{"formula": "ScPtPdIn", "sg": "F4̄3m, #216", "xc": "MACE-MPA-0 (machine-learned potential)", "remark": "without LO-TO splitting", "highest-frequency Γ mode without LO–TO splitting [1/cm]": 186}
{"formula": "ZnTe", "sg": "P6₄22, #181", "case": "-2.4% equibiaxial strain in (112̄0)", "lab value": "unstrained ZnTe (zinc blende, F-43m): highest zone-centre phonon = 177 cm⁻¹ (single crystal, 300 K, off-resonance Raman)", "xc": "PBEsol", "remark": "without LO-TO splitting", "highest-frequency Γ mode without LO–TO splitting [1/cm]": 217}